HSE06 run on weberite-type Ba2U2O7 finished: electronic part of the relative permittivity (εel) = 3.95, refr. index = 1.99, birefringence Δn = 0.008, sub-gap reflectivity R = 0.109, αel = 22.6 Å³ per formula unit
r²SCAN run on monoclinic strontium yttrium niobate (Sr2YNbO6) [No. 14] finished: electronic part of the relative permittivity (εel) = 4.23, lattice contribution to the static dielectric constant = 26.4, refr. index = 2.06, birefringence Δn = 0.010, sub-gap reflectivity R = 0.119, αel = 17.4 Å³ per formula unit
r2SCAN and r2SCAN+rVV10 run on monoclinic La4N2Se3 [No. 12] finished: electronic part of the relative permittivity (εel) = 6.79, lattice contribution to the static dielectric constant = 14.8, refr. index = 2.61, birefringence Δn = 0.086, sub-gap reflectivity R = 0.198, αel = 36.0 Å³ per formula unit
HSE06 run on Rb3GaO3 [C2/m] finished: electronic part of the relative permittivity (εel) = 2.80, refr. index = 1.67, birefringence Δn = 0.055, sub-gap reflectivity R = 0.063, αel = 12.5 Å³ per formula unit
PBEsol+U run on Nb3Si(PO4)6 [R3] (remark: has imaginary modes) finished: electronic part of the relative permittivity (εel) = 3.42, refr. index = 1.85, birefringence Δn = 0.045, sub-gap reflectivity R = 0.089, αel = 49.3 Å³ per formula unit, maximum polar-mode LO frequency ωLO = 1285 1/cm
HSE06 run on maleevite (BaSi2B2O8) finished: electronic part of the relative permittivity (εel) = 2.67, refr. index = 1.64, birefringence Δn = 0.013, sub-gap reflectivity R = 0.058, αel = 13.0 Å³ per formula unit; vs lab value: refractive index 1.656 (at 589 nm, middle principal value)
r²SCAN run on apatite calcium fluoride phosphate finished: electronic part of the relative permittivity (εel) = 2.76, lattice contribution to the static dielectric constant = 7.04, refr. index = 1.66, birefringence Δn = 0.002, sub-gap reflectivity R = 0.062, αel = 23.0 Å³ per formula unit; vs lab value: electronic permittivity 2.67 (apatite, along c), refractive index 1.633 (fluorapatite, at 589 nm, synthetic), size of the birefringence 0.003 (apatite, at 589 nm)
HSE06 run on Cs2PSe5 [P-1] finished: electronic part of the relative permittivity (εel) = 4.39, refr. index = 2.10, birefringence Δn = 0.183, sub-gap reflectivity R = 0.125, αel = 35.1 Å³ per formula unit
HSE06 run on hexagonal Sr2Zn2Sb2O [No. 194] finished: electronic part of the relative permittivity (εel) = 9.26, refr. index = 3.04, birefringence Δn = 0.607, sub-gap reflectivity R = 0.255, αel = 29.6 Å³ per formula unit
r²SCAN run on Li3Ga(BO3)2 [P-1] finished: electronic part of the relative permittivity (εel) = 2.67, lattice contribution to the static dielectric constant = 3.61, refr. index = 1.63, birefringence Δn = 0.080, sub-gap reflectivity R = 0.058, αel = 9.93 Å³ per formula unit
HSE06 run on rhombohedral Na4SrSi3O9 [No. 155] finished: electronic part of the relative permittivity (εel) = 2.45, refr. index = 1.57, birefringence Δn = 0.008, sub-gap reflectivity R = 0.049, αel = 17.1 Å³ per formula unit
HSE06 run on monoclinic vanadium pentoxide (V2O5) [No. 14] finished: electronic part of the relative permittivity (εel) = 4.94, refr. index = 2.22, birefringence Δn = 0.154, sub-gap reflectivity R = 0.144, αel = 11.6 Å³ per formula unit; vs lab value: V2O5 (Pmmn): electronic permittivity 4, refractive index 2.42
r2SCAN and r2SCAN+rVV10 run on monoclinic Ba2Te3O8 [No. 15] finished: electronic part of the relative permittivity (εel) = 2.78, lattice contribution to the static dielectric constant = 3.96, refr. index = 1.67, birefringence Δn = 0.187, sub-gap reflectivity R = 0.063, αel = 28.0 Å³ per formula unit
r²SCAN run on TmAgSe2 [P212121] finished: electronic part of the relative permittivity (εel) = 7.65, lattice contribution to the static dielectric constant = 8.72, refr. index = 2.77, birefringence Δn = 0.127, sub-gap reflectivity R = 0.220, αel = 15.9 Å³ per formula unit
r2SCAN+U and HSE06 run on α-cobalt pyrophosphate finished: electronic part of the relative permittivity (εel) = 3.01, lattice contribution to the static dielectric constant = 4.45, refr. index = 1.73, birefringence Δn = 0.045, sub-gap reflectivity R = 0.072, αel = 11.6 Å³ per formula unit
r2SCAN+U and HSE06 run on NiUO4 [Imma] finished: electronic part of the relative permittivity (εel) = 5.06, lattice contribution to the static dielectric constant = 9.86, refr. index = 2.25, birefringence Δn = 0.330, sub-gap reflectivity R = 0.148, αel = 9.98 Å³ per formula unit
r²SCAN run on orthorhombic CuGaSeS [No. 24] finished: electronic part of the relative permittivity (εel) = 8.35, lattice contribution to the static dielectric constant = 2.42, refr. index = 2.89, birefringence Δn = 0.009, sub-gap reflectivity R = 0.236, αel = 13.7 Å³ per formula unit
r²SCAN run on tetragonal BaSr2Hf2O7 [No. 139] finished: electronic part of the relative permittivity (εel) = 3.99, lattice contribution to the static dielectric constant = 42.3, refr. index = 2.00, birefringence Δn = 0.007, sub-gap reflectivity R = 0.111, αel = 21.4 Å³ per formula unit
HSE06 run on tetragonal NaLi3(NH2)4 [No. 82] finished: electronic part of the relative permittivity (εel) = 2.40, refr. index = 1.55, birefringence Δn = 0.008, sub-gap reflectivity R = 0.046, αel = 10.8 Å³ per formula unit
HSE06 run on rhombohedral SnP2Se6 [No. 146] finished: electronic part of the relative permittivity (εel) = 7.57, refr. index = 2.75, birefringence Δn = 0.509, sub-gap reflectivity R = 0.218, αel = 38.4 Å³ per formula unit
r²SCAN run on Dy2SnS5 [Pbam] finished: electronic part of the relative permittivity (εel) = 8.92, lattice contribution to the static dielectric constant = 11.4, refr. index = 2.99, birefringence Δn = 0.131, sub-gap reflectivity R = 0.248, αel = 28.8 Å³ per formula unit
r²SCAN run on tetragonal Na5Tb4Si4O16F [No. 82] finished: electronic part of the relative permittivity (εel) = 2.97, lattice contribution to the static dielectric constant = 8.43, refr. index = 1.72, birefringence Δn = 0.013, sub-gap reflectivity R = 0.071, αel = 34.4 Å³ per formula unit
r²SCAN run on orthorhombic Sr3Ga2N4 [No. 52] finished: electronic part of the relative permittivity (εel) = 5.53, lattice contribution to the static dielectric constant = 16.4, refr. index = 2.35, birefringence Δn = 0.123, sub-gap reflectivity R = 0.163, αel = 20.9 Å³ per formula unit
HSE06 run on La2Zr2O5S2 [I4/mmm] finished: electronic part of the relative permittivity (εel) = 4.70, refr. index = 2.17, birefringence Δn = 0.051, sub-gap reflectivity R = 0.136, αel = 26.1 Å³ per formula unit
HSE06 run on monoclinic SnGeOF2 [No. 12] finished: electronic part of the relative permittivity (εel) = 3.86, refr. index = 1.97, birefringence Δn = 0.151, sub-gap reflectivity R = 0.106, αel = 9.94 Å³ per formula unit
HSE06 run on Ag2SiS3 [P21/c] finished: electronic part of the relative permittivity (εel) = 5.42, refr. index = 2.33, birefringence Δn = 0.056, sub-gap reflectivity R = 0.159, αel = 18.3 Å³ per formula unit
HSE06 run on tetragonal BaCdPF [No. 129] finished: electronic part of the relative permittivity (εel) = 6.28, refr. index = 2.51, birefringence Δn = 0.560, sub-gap reflectivity R = 0.184, αel = 13.7 Å³ per formula unit
HSE06 run on tetragonal Cd2SeS [No. 122] finished: electronic part of the relative permittivity (εel) = 5.62, refr. index = 2.37, birefringence Δn = 0.003, sub-gap reflectivity R = 0.165, αel = 15.4 Å³ per formula unit; vs lab value: Cd2SeS (alloy, P63mc): refractive index 2.35 (film, transmission)
r2SCAN and HSE06 run on monoclinic CuSbAsO6 [No. 15] finished: electronic part of the relative permittivity (εel) = 3.96, lattice contribution to the static dielectric constant = 6.75, refr. index = 1.99, birefringence Δn = 0.149, sub-gap reflectivity R = 0.110, αel = 11.6 Å³ per formula unit
HSE06 run on hexagonal Tb3CuSiS7 [No. 173] finished: electronic part of the relative permittivity (εel) = 6.51, refr. index = 2.55, birefringence Δn = 0.051, sub-gap reflectivity R = 0.191, αel = 37.4 Å³ per formula unit
HSE06 run on Cu2HgSiTeS3 [Cm] finished: electronic part of the relative permittivity (εel) = 7.76, refr. index = 2.79, birefringence Δn = 0.210, sub-gap reflectivity R = 0.222, αel = 28.1 Å³ per formula unit
r²SCAN run on monoclinic Ca2Te2O7 [No. 8] finished: electronic part of the relative permittivity (εel) = 3.70, lattice contribution to the static dielectric constant = 15.5, refr. index = 1.92, birefringence Δn = 0.214, sub-gap reflectivity R = 0.100, αel = 18.0 Å³ per formula unit